{"compound": "RbScO2", "space_group": "P63/mmc", "system": "at 3 GPa", "method": "GW (G₀W₀@r2SCAN)", "calculated energy band gap [eV]": 5.61}
{"compound": "Hf3Pd2Sb6Ta", "space_group": "Fmm2, no. 42", "method": "r2SCAN+SOC", "average volume per atom [Å^3/atom]": 21.7}
{"compound": "RbNaS", "space_group": "P4/nmm", "system": "+1% uniaxial strain along [001]", "method": "DFT-LDA", "average volume per atom [Å^3/atom]": 25.9, "measured": "unstrained RbNaS (P4/nmm): volume 27.78 Å³/atom (diffraction)"}
{"compound": "ordered MgS0.5Se0.5", "space_group": "R-3m, no. 166", "method": "HSE06 hybrid DFT", "average volume per atom [Å^3/atom]": 18.8}
{"compound": "Na4P2Ra", "space_group": "R-3m, no. 166", "system": "-3% strain along the [1-100] axis, no transverse cell relaxation", "method": "DFT-LDA", "calculated smallest direct gap [eV]": 0.596}
{"compound": "Au4Rh3Ru", "space_group": "C222, no. 21", "method": "PET-OMat-S (machine-learned potential)", "K0 [GPa]": 174}
{"compound": "AgInSb", "space_group": "P4/nmm", "method": "rSCAN", "D(E) averaged from about 0.2 eV below to about 0.2 eV above EF [states/eV per atom]": 0.420}
{"compound": "rhombohedral GaLaO3", "system": "at 10 gigapascals", "method": "PET-OMat-S (machine-learned potential)", "average volume per atom [Å^3/atom]": 11.5, "measured": "GaLaO3 (R-3c) at ambient pressure: volume 11.91 Å³/atom (diffraction)"}
{"compound": "FeLa2MgSe6", "space_group": "R-3, no. 148", "method": "DFT (PBEsol)", "elastic modulus C13 [GPa]": 42.71, "elastic modulus C33 [GPa]": 72.55, "elastic modulus C44 [GPa]": 9.52, "maximum local spin moment [μ_B]": 1.359, "νH": 0.422, "aggregate compressional wave velocity VP [km s⁻¹]": 3.536}
{"compound": "PbRaSe2", "space_group": "R-3m, no. 166", "method": "HSE06 hybrid DFT", "heat of formation [eV per atom]": -1.33}
{"compound": "C3Si2Ta", "space_group": "I-4m2, no. 119", "method": "r2SCAN meta-GGA", "phonon contribution to the basal-plane electrical resistivity at 300 K [μΩ-cm]": 65.31, "phonon-limited resistivity along the c axis at 300 K [μΩ-cm]": 200.2, "electron-phonon coupling strength λ": 0.945, "electronic MFP λe (T = 300 K) [nm]": 2.261}
{"compound": "CaCdHf2O6", "space_group": "Imm2, no. 44", "method": "DFT (PBEsol)", "heat of formation [eV per atom]": -2.96}